{"formula": "Li2YGa", "sg": "Fm-3m", "xc": "PBE", "volume per atom [Å³/atom]": 18.0}
{"formula": "HfO2", "sg": "P-3m1", "xc": "vdW-DF3-opt2", "volume per atom [Å³/atom]": 14.0, "measured": "HfO2 (P21/c): volume 11.53 Å³/atom (diffraction)"}
{"formula": "(C3H7ON)(CH4ON2)3", "sg": "P-1", "xc": "diffusion Monte Carlo on cohesion (with LDA's fixed nodes)", "cohesive energy E_coh from diffusion quantum Monte Carlo [eV atom⁻¹]": 4.23}
{"formula": "LaC6", "sg": "R-3m", "xc": "r²SCAN", "formation enthalpy [eV atom⁻¹]": -0.14}
{"formula": "UAsTe", "sg": "I4/mmm", "xc": "r2SCAN+rVV10", "volumetric mass density [g/cm^3]": 9.50, "formation energy ΔEcp relative to the most competing phases [meV per atom]": -53, "cohesive energy [eV atom⁻¹]": 4.85, "Fermi-level density of states [per eV per atom]": 0.73, "measured": "density 9.836 g/cm³ (UGeTe type, X-ray diffraction)"}
{"formula": "iridarsenite (IrAs2)", "xc": "r²SCAN", "volumetric mass density [g/cm^3]": 10.73, "formation energy ΔEcp relative to the most competing phases [meV per atom]": -115, "cohesive energy [eV atom⁻¹]": 4.84, "measured": "density 10.92 g/cm³ (iridarsenite)"}
{"formula": "CsInBiSb", "sg": "C2/m", "xc": "r2SCAN+rVV10", "volumetric mass density [g/cm^3]": 6.13, "formation energy ΔEcp relative to the most competing phases [meV per atom]": -9, "cohesive energy [eV atom⁻¹]": 2.63}
{"formula": "Cs4GeO4", "sg": "P-421c", "xc": "r²SCAN", "formation enthalpy [eV atom⁻¹]": -1.69}
{"formula": "Pd2HgIn", "sg": "Fm-3m", "xc": "r²SCAN", "volumetric mass density [g/cm^3]": 12.59, "cohesive energy [eV atom⁻¹]": 3.16, "Fermi-level density of states [per eV per atom]": 0.35}
{"formula": "KCrO2F3", "sg": "Pmm2", "xc": "r2SCAN+rVV10", "magnetic moment per atom [μB/atom]": 0.00}
{"formula": "Ti2O", "sg": "P-3m1", "xc": "r²SCAN", "volume per atom [Å³/atom]": 12.1}
{"formula": "Li3SbS4", "sg": "P-43m", "xc": "r²SCAN", "incompressibility [GPa]": 10}
{"formula": "Ba2MnV2O7", "sg": "P-421m", "xc": "r²SCAN", "volume per atom [Å³/atom]": 16.7}
{"formula": "Nb3Sb2Te5", "sg": "I-43m", "xc": "r2SCAN+rVV10", "calculated energy gap [eV]": 1.05}
{"formula": "LiFe3N", "sg": "P4/mmm", "xc": "r²SCAN", "volumetric mass density [g/cm^3]": 5.57, "cohesive energy [eV atom⁻¹]": 4.09, "Fermi-level density of states [per eV per atom]": 0.559}
{"formula": "TmBiPo3", "sg": "R3m", "xc": "optB86b-vdW", "volumetric mass density [g/cm^3]": 9.33, "formation energy ΔEcp relative to the most competing phases [meV per atom]": 14}